Simulation summary

At the r2SCAN+rVV10 level, monoclinic Bi2PdNiSr (space group P2_1/m) shows a volume of 23.5 Å³ per atom.

In the lab, Cu2ZnGeSe4 (I-42m) shows a volume of 21.73 Å³/atom (diffraction). At the HSE06 level, stannite-type CZGSe shows a volume of 22.1 Å³ per atom.